Simulation summary

| crystal | symmetry | system | method | remark | result | observed |
|---|---|---|---|---|---|---|
| Zn4TeSe2S | I-42m | - | the study of doping limits (r2SCAN, against HSE06's band edges) | - | EC − EF at the n-type doping limit -0.008 eV; p-type Fermi level limit above Ev -0.33 eV | - |
| HgGa4As4S | R3m | - | r2SCAN meta-GGA | - | r2SCAN-calculated ε_inf 11.24 | - |
| Hf2Ge | I4/mcm | - | r2SCAN meta-GGA | - | elongation ratio of the Wulff shape 1; flatness of the Wulff construction 1.059; weighted surface energy γ̄ (Wulff shape) 2.09 J m⁻²; E_f of a 5 nm nanoparticle -0.403 eV per atom; Wulff crystal sphericity 0.96 | - |
| AgScO2 | P63/mmc | - | r2SCAN+rVV10 | - | net magnetization 0.0 μ_B/atom | - |
| GdCu4Hg(111) surface | F-43m | - | r2SCAN meta-GGA | - | surface energy σ 1.4 J m⁻² | - |
| Ca2NiGe2 | C2/m | - | r2SCAN+rVV10 | - | elongation ratio of the Wulff shape 1.22; flatness of the Wulff construction 1.18; dominant facet family's share of the equilibrium crystal shape (ECS) area 30 %; weighted surface energy γ̄ (Wulff shape) 0.978 J m⁻²; E_f of a 5 nm nanoparticle -0.483 eV per atom; Wulff crystal sphericity 0.91 | - |
| delafossite CuAlO2 | R-3m | - | r2SCAN+rVV10 | - | atomic volume 10 A^3/atom | volume 10.04 Å³/atom (diffraction) |
| Y3WO7 | C2221 | - | HSE06 with spin-orbit coupling where it matters, at 300 K | without spin-orbit coupling | electron density-of-states effective mass (HSE06) 0.65 m_e | - |
| Ta2NbRe(331) surface | Fm-3m | - | r2SCAN meta-GGA | - | surface energy σ 3.0 J m⁻² | - |
| MgBeSn2As4 | I-4 | - | HSE06 hybrid DFT | - | calculated Eg^dir 1.23 eV; bandgap calculated with spin–orbit coupling (SOC) 1.11 eV | - |
| CuInTeS | Cc | - | r2SCAN+rVV10 | - | net magnetization 0.0 μ_B/atom | - |
| Hf3FeN | Cmcm | - | r2SCAN meta-GGA | - | maximum local moment m_max 1.62 μ_B; net magnetization 0.00 T; absolute DOS spin polarization at EF 0.00 %; lowest energy among non-FM spin configurations, referenced to FM -62 meV per magnetic atom | - |
| stibioclaudetite (SbAsO3) | P21/c | Ge dopant on a Sb site (GeSb) | the study of a defect (r2SCAN+rVV10, against HSE06's band edges) | - | ΔHf of the defect at EF = E_VBM + Eg/2 in its most favorable growth limit 1.60 eV | - |
| Sc8OsAg2 | C2/m | - | r2SCAN meta-GGA | - | atomic volume 21 A^3/atom | - |
| U3Co2Ge7 | Cmmm | - | r2SCAN meta-GGA | - | mass density 10.21 g/cm3; decomposition energy (negative if stable) -21 meV atom⁻¹; cohesive energy Ec 4.81 eV per atom; density of states at the Fermi level 0.40 per eV per atom | - |
| Cs2LiPSe4 | Fddd | - | r2SCAN meta-GGA | - | atomic volume 34 A^3/atom | - |
| Y3BBr3 | I4132 | (100) surface | r2SCAN meta-GGA | on (100), next to Y | Ea(H2* dissociation, r2SCAN) 0.16 eV; ETS for H2 dissociation in r2SCAN -0.07 eV | - |
| TaGe2(10-11) surface | P6222 | - | r2SCAN meta-GGA | on (10−11), next to Ge and Ta | H2 dissociation barrier starting from the gas-phase molecule at the r2SCAN level 0.32 eV; ETS for H2 dissociation in r2SCAN 0.32 eV; energy of dissociatively adsorbed H2 with adjacent fragments, using the r²SCAN functional -0.11 eV | - |
| Li2ZnSnS4 | I-42m | - | the study of doping limits (r2SCAN, against HSE06's band edges) | - | EC − EF at the n-type doping limit 0.65 eV; p-type Fermi level limit above Ev 0.97 eV; higher of the two doping limits, each measured into the gap from its band edge 0.97 eV | - |
| Ti8O13 | P-1 | - | r2SCAN meta-GGA | - | mass density 4.36 g/cm3; decomposition energy (negative if stable) 16 meV atom⁻¹; cohesive energy Ec 6.74 eV per atom | - |
| alpha-Sr2P2O7 | - | - | HSE06 hybrid DFT | - | calculated Eg^dir 7.04 eV; bandgap calculated with spin–orbit coupling (SOC) 7.04 eV | - |
| LiSc3Se4 | I4/mmm | - | r2SCAN+rVV10 | - | elongation ratio of the Wulff shape 1.04; flatness of the Wulff construction 1; weighted surface energy γ̄ (Wulff shape) 0.626 J m⁻²; E_f of a 5 nm nanoparticle -1.739 eV per atom; Wulff crystal sphericity 0.81 | - |
| K2ZnBr4 | P21/m | - | r2SCAN+rVV10 | - | ΔHf -1.6 eV per atom | - |
| Ba24Zr5WO36 | P-3 | - | HSEsol | the magnetic order is undecided | net magnetization 0.0 μ_B/atom | - |